We ran r²SCAN on Mo2PtNi (Pmmm) and found that its length of lattice vector a is 2.671 angstrom, its cell parameter along the b axis is 3.990 angstrom, its unit-cell parameter c is 5.312 angstrom, its calculated density is 13.07 g/cm^3 and its average nearest-neighbor distance ⟨dNN⟩ is 2.575 angstrom.

When VPd2 (Immm) is measured, a = 2.75, b = 3.751, c = 8.25 Å (diffraction, on the paper's own axes). We ran r²SCAN on VPd2 (Immm) and found that its length of lattice vector a is 2.721 angstrom, its cell parameter along the b axis is 3.766 angstrom, its unit-cell parameter c is 8.262 angstrom, its calculated density is 10.35 g/cm^3, its average nearest-neighbor distance ⟨dNN⟩ is 2.681 angstrom and its d_min(V–first shell) is 2.682 angstrom.

In the lab, unstrained PdSe2 (distorted pyrite-type orthorhombic, Pbca) shows a density of 6.77 g/cm³. We ran r²SCAN on 1T-palladium diselenide (P-3m1) (-1% uniaxial strain along [0001]) and found that its length of lattice vector a is 3.764 angstrom, its unit-cell parameter c is 4.979 angstrom, its calculated density is 7.183 g/cm^3, its average nearest-neighbor distance ⟨dNN⟩ is 2.528 angstrom, its d_min(Pd–first shell) is 2.528 angstrom and its longest Pd–X distance (X = first-shell neighbor) is 2.528 angstrom.

When InCdGaF6 (P312) is calculated with r²SCAN, the length of lattice vector a is 5.607 angstrom, the unit-cell parameter c is 5.639 angstrom, the calculated density is 4.445 g/cm^3, the average nearest-neighbor distance ⟨dNN⟩ is 2.034 angstrom, the d_min(Ga–first shell) is 1.904 angstrom and the longest Ga–X distance (X = first-shell neighbor) is 1.904 angstrom.

We ran r²SCAN on strontium metavanadate (C2/m) (at 4 GPa) and found that its length of lattice vector a is 9.057 angstrom, its cell parameter along the b axis is 3.609 angstrom, its unit-cell parameter c is 7.268 angstrom, its calculated density is 4.234 g/cm^3, its average nearest-neighbor distance ⟨dNN⟩ is 1.796 angstrom and its d_min(O–first shell) is 1.662 angstrom.

We ran GGA-PBEsol on CaZn2Al2 (Fmmm) and found that its length of lattice vector a is 5.766 angstrom, its cell parameter along the b axis is 5.769 angstrom, its unit-cell parameter c is 11.24 angstrom, its calculated density is 3.995 g/cm^3, its average nearest-neighbor distance ⟨dNN⟩ is 2.635 angstrom and its average bond length from Al to its 8 closest atoms is 2.735 angstrom.

When Ru5Pt (P-6m2) is calculated with r²SCAN, the length of lattice vector a is 2.715 angstrom, the unit-cell parameter c is 12.98 angstrom, the calculated density is 14.04 g/cm^3 and the average nearest-neighbor distance ⟨dNN⟩ is 2.623 angstrom.

We ran r²SCAN on In2GaAl3Sb6 (P-4m2) and found that its length of lattice vector a is 4.450 angstrom, its unit-cell parameter c is 18.88 angstrom, its calculated density is 4.934 g/cm^3 and its average nearest-neighbor distance ⟨dNN⟩ is 2.704 angstrom.

As measured, MoPt (phase not stated) has a density of 15.7 g/cm³ (approximate). When MoPt (Amm2) is calculated with r²SCAN, the length of lattice vector a is 4.466 angstrom, the cell parameter along the b axis is 8.470 angstrom, the unit-cell parameter c is 4.827 angstrom, the calculated density is 15.88 g/cm^3 and the average nearest-neighbor distance ⟨dNN⟩ is 2.745 angstrom.

We ran GGA-PBEsol on Mg3ZnO4 (R-3m) and found that its length of lattice vector a is 2.992 angstrom, its unit-cell parameter c is 29.22 angstrom, its calculated density is 4.449 g/cm^3 and its average nearest-neighbor distance ⟨dNN⟩ is 2.106 angstrom.

We ran r²SCAN on CdZnSe2 (P-4m2) (-1% biaxial strain in the (001) plane) and found that its length of lattice vector a is 4.106 angstrom, its unit-cell parameter c is 6.044 angstrom, its calculated density is 5.470 g/cm^3, its average nearest-neighbor distance ⟨dNN⟩ is 2.509 angstrom, its d_min(Se–first shell) is 2.466 angstrom and its longest Se–X distance (X = first-shell neighbor) is 2.637 angstrom.

We ran r²SCAN on AcKSe2 (R-3m) (-2% biaxial strain in the (0001) plane) and found that its length of lattice vector a is 4.484 angstrom, its unit-cell parameter c is 23.34 angstrom, its calculated density is 5.197 g/cm^3, its average nearest-neighbor distance ⟨dNN⟩ is 3.178 angstrom, its d_min(K–first shell) is 3.373 angstrom and its longest K–X distance (X = first-shell neighbor) is 3.373 angstrom.

When Mg2Cd3S5 (R3m) is calculated with r²SCAN, the length of lattice vector a is 4.097 angstrom, the unit-cell parameter c is 50.13 angstrom, the calculated density is 3.734 g/cm^3, the average nearest-neighbor distance ⟨dNN⟩ is 2.487 angstrom, the d_min(Cd–first shell) is 2.531 angstrom and the longest Cd–X distance (X = first-shell neighbor) is 2.547 angstrom.

When Ta3Rh5 (Cmmm) (+1.6% biaxial strain in the (001) plane) is calculated with r²SCAN, the length of lattice vector a is 7.683 angstrom, the cell parameter along the b axis is 8.250 angstrom, the unit-cell parameter c is 3.877 angstrom, the calculated density is 14.29 g/cm^3, the average nearest-neighbor distance ⟨dNN⟩ is 2.666 angstrom and the d_min(Rh–first shell) is 2.636 angstrom.

We ran HSE on Cs3AuBr2 (Immm) and found that its length of lattice vector a is 5.216 angstrom, its cell parameter along the b axis is 7.379 angstrom, its unit-cell parameter c is 15.70 angstrom, its calculated density is 4.153 g/cm^3, its average nearest-neighbor distance ⟨dNN⟩ is 3.674 angstrom and its average bond length from Br to its 6 closest atoms is 3.682 angstrom.

When NiB4 (R-3m) (-2% biaxial strain in the (0001) plane) is calculated with r²SCAN, the length of lattice vector a is 2.845 angstrom, the unit-cell parameter c is 15.15 angstrom, the calculated density is 4.779 g/cm^3, the average nearest-neighbor distance ⟨dNN⟩ is 1.752 angstrom, the d_min(B–first shell) is 1.670 angstrom and the longest B–X distance (X = first-shell neighbor) is 2.108 angstrom.

We ran r²SCAN on CsICl6 (R-3m) and found that its length of lattice vector a is 10.06 angstrom, its unit-cell parameter c is 9.009 angstrom, its calculated density is 2.980 g/cm^3 and its average nearest-neighbor distance ⟨dNN⟩ is 2.640 angstrom.

We ran r²SCAN on NiPtAl2 (P4/mmm) (+0.8% uniaxial strain along [001]) and found that its length of lattice vector a is 4.043 angstrom, its unit-cell parameter c is 3.233 angstrom, its calculated density is 9.669 g/cm^3, its average nearest-neighbor distance ⟨dNN⟩ is 2.588 angstrom, its d_min(Pt–first shell) is 2.588 angstrom and its longest Pt–X distance (X = first-shell neighbor) is 3.233 angstrom.

When AgAlO2 (I-42d) is calculated with r²SCAN, the length of lattice vector a is 4.981 angstrom, the unit-cell parameter c is 8.158 angstrom, the calculated density is 5.475 g/cm^3, the average nearest-neighbor distance ⟨dNN⟩ is 1.920 angstrom and the average bond length from Ag to its 4 closest atoms is 2.399 angstrom.

As measured, ZrSe2 (P-3m1) has a density of 5.47 g/cm³. We ran r2SCAN+D3(BJ) on zirconium diselenide (R-3m) and found that its length of lattice vector a is 3.789 angstrom, its unit-cell parameter c is 18.98 angstrom, its calculated density is 5.258 g/cm^3, its average nearest-neighbor distance ⟨dNN⟩ is 2.690 angstrom and its average bond length from Zr to its 6 closest atoms is 2.690 angstrom.

We ran r²SCAN on CdHgSeTe (Pm) and found that its length of lattice vector a is 6.335 angstrom, its cell parameter along the b axis is 4.513 angstrom, its unit-cell parameter c is 9.013 angstrom, its calculated density is 6.697 g/cm^3, its average nearest-neighbor distance ⟨dNN⟩ is 2.718 angstrom and its ∠(a, c) of the conventional cell is 90.03 °.

We ran r²SCAN on MgScNO (P4/mmm) (at 12 GPa) and found that its length of lattice vector a is 3.057 angstrom, its unit-cell parameter c is 4.290 angstrom, its calculated density is 4.112 g/cm^3, its average nearest-neighbor distance ⟨dNN⟩ is 2.145 angstrom, its d_min(Mg–first shell) is 2.145 angstrom and its longest Mg–X distance (X = first-shell neighbor) is 2.161 angstrom.

Experiment gives Rb3BAs2 (C2/c) a = 9.772, b = 9.443, c = 9.649 Å (on the paper's own axes) and a density of 3.334 g/cm³ (monoclinic, single crystal, X-ray density). We ran HSE on Rb3BAs2 (C2/c) and found that its length of lattice vector a is 9.874 angstrom, its cell parameter along the b axis is 9.520 angstrom, its unit-cell parameter c is 9.632 angstrom, its calculated density is 3.269 g/cm^3, its average nearest-neighbor distance ⟨dNN⟩ is 2.605 angstrom and its ∠(a, c) of the conventional cell is 110.6 °.

We ran r²SCAN on KInO2 (P6_3/mmc) (+1% biaxial strain in the (11-20) plane) and found that its length of lattice vector a is 3.325 angstrom, its unit-cell parameter c is 12.35 angstrom, its calculated density is 5.263 g/cm^3, its average nearest-neighbor distance ⟨dNN⟩ is 2.346 angstrom, its d_min(K–first shell) is 2.725 angstrom and its longest K–X distance (X = first-shell neighbor) is 2.734 angstrom.